Calculations on Ba₂LaZn₂TaO₈ (space group #123) with r2SCAN yield a bandgap pressure coefficient αP of -30.2 meV/GPa, a calculated derivative of the band gap with respect to ln V of 4.40 eV, a calculated slope of the minimum direct gap vs. ln(V/V0) of 0.43 eV and a hydrostatic bulk modulus of 146 GPa. With r2SCAN, we obtain for Y₅ZrAs₆ (space group #12) an imaginary part of the dielectric constant due to interband transitions at 3 eV of 10 and an imaginary part of the dielectric constant due to interband transitions at 5 eV of 9.1. With r2SCAN+U, we obtain for Ca₂LaMn₂O₇ (space group #63) a distance between the nearest manganese and oxygen atoms of 1.86 Å, a distance between the nearest calcium and oxygen atoms of 2.24 Å and a distance between the nearest lanthanum and oxygen atoms of 2.45 Å. With r2SCAN, we obtain for CaCuNpSe3 (space group Cmcm) a local magnetic moment on Np of 3.73 Bohr magnetons. Calculations on Cs5TcO4Cl2 (space group Amm2) with r2SCAN+rVV10 yield an a-axis hole effective mass of 13 m0. With r2SCAN+U+rVV10, we obtain for Rb₃MnCl₇ (space group #127) an EFG tensor eigenvalue Vzz for Mn of -1.39 ×10²¹ V/m², an EFG asymmetry parameter η at the Mn site of 0.22, a magnitude of e²qQ/h at the Mn site of 11.1 MHz and a Mn NQR frequency ν_NQR (highest line) of 3.31 MHz. Calculations on cubic Hf3N4 (space group I-43d) with r2SCAN yield a bulk modulus B of 217 GPa. Measurements on it find a bulk modulus of 227 GPa (powder, compression measurements). Calculations on Sc₃WO₇ (space group #20) with r2SCAN+U yield a mean Bader effective charge QB of Sc of 2.13 e, a mean Bader effective charge QB of W of 2.91 e and a mean Bader effective charge QB of O of -1.33 e. With r2SCAN, we obtain for NiCu4 (space group R-3m) a mean Bader effective charge QB of Ni of -0.05 e and a mean Bader effective charge QB of Cu of 0.01 e. Calculations on Y₂RhZn (space group #123) with r2SCAN yield a mean Bader effective charge QB of Y of 1.56 e, a mean Bader effective charge QB of Rh of -1.86 e and a mean Bader effective charge QB of Zn of -1.25 e. Calculations on CaAgF6 (space group P-1) with r2SCAN yield a modulus of rigidity (G) of 19.8 GPa, an elastic modulus of 51.6 GPa, a Poisson ratio of 0.30, a mass density of 3.93 g/cm³, a hydrostatic bulk modulus of 41.3 GPa and an elastic anisotropy index Aᵁ of 5.9. With r2SCAN, we obtain for BaAl2O4 (space group Pnma) a B/G ratio of 2.18, a longitudinal wave velocity of 6.44 km/s, a transverse acoustic velocity of 3.44 km/s, a mean sound speed of 3.84 km/s, a Debye temperature θD of 503 K and a minimum lattice thermal conductivity of 1.4 W m-1 K-1. In experiments on BaAl2O4 (P63), the Debye temperature is 428 K (polycrystal, calorimetric, relaxation calorimetry).